{"formula": "GaSbSTe2", "case": "sheet", "xc": "DFT (LDA)", "lowest optical phonon at the zone centre (negative if imaginary) [cm⁻¹]": -36.02}
{"formula": "Ge3Hf3N8", "sg": "R3, #146", "xc": "PET-MAD-S 1.6 (machine-learned potential)", "shear modulus (Hill average) [GPa]": 23.70, "Young's modulus (Hill average) [GPa]": 67.69, "elastic constant C11 [GPa]": 194.0, "elastic constant C12 [GPa]": 115.0, "elastic constant C13 [GPa]": 134.1, "elastic constant C33 [GPa]": 295.9}
{"formula": "LiAgAu2I8 (lithium silver gold iodide)", "sg": "P-1, #2", "xc": "HSE06@PBE", "remark": "doubtful: the step to a band edge, which was taken from another method's bands, may not hold here", "calculated band gap [eV]": 0.9}
{"formula": "Pb2SnTiO6 (lead tin titanium oxide)", "sg": "P4/mmm, #123", "xc": "DFT (PBE)", "remark": "without LO-TO splitting", "highest zone-center phonon frequency [cm-1]": 702}
{"formula": "GaGeS4Sb", "sg": "I-4m2, #119", "xc": "PET-MAD-S 1.6 (machine-learned potential)", "remark": "without LO-TO splitting", "highest zone-center phonon frequency [cm-1]": 290}
{"formula": "BaLiAgGeSe4", "sg": "I-4", "case": "+3% uniaxial strain along [001]", "xc": "DFT (PBEsol)", "remark": "doubtful", "mean electronic relative permittivity": 7.084, "long-wavelength refractive index (mean over directions)": 2.662}
{"formula": "intermetallic In3Ga", "sg": "Cmmm, #65", "xc": "DFT (PBEsol)", "lattice constant a [Å]": 4.551, "lattice constant b [Å]": 4.919, "lattice constant c [Å]": 8.460, "density [g/cm³]": 7.265, "mean distance to the nearest neighbour [Å]": 3.047}
{"formula": "Ca2TiPbO6", "sg": "Amm2", "xc": "DFT (PBE)", "calculated smallest direct gap [eV]": 1.103}
{"formula": "Pb8SeTe7", "sg": "C2/m", "case": "+1.6% uniaxial strain along [010], other dimensions held", "xc": "DFT (LDA)", "hole mass (harmonic mean over directions) [m_e]": 0.080, "energy relative to the unstrained cell [meV/atom]": 2.191, "uniaxial stress, positive in tension [GPa]": 1.376}
{"formula": "In3AlP3As", "sg": "R3m", "xc": "PET-MAD-S 1.6 (machine-learned potential)", "volume [Å³/atom]": 25}
{"formula": "stishovite (silica)", "sg": "P4_2/mnm, #136", "xc": "DFT (PBEsol)", "energy relative to the P6222 structure [meV/atom]": 60.62}
{"formula": "2H-tungsten diselenide", "case": "(0001) plane strained biaxially by +1%", "xc": "GFN1-xTB (tight binding)", "calculated smallest direct gap [eV]": 1.826, "expt.": "unstrained WSe2 (P63/mmc): smallest direct gap = 1.62 eV (300 K, piezoreflectance)"}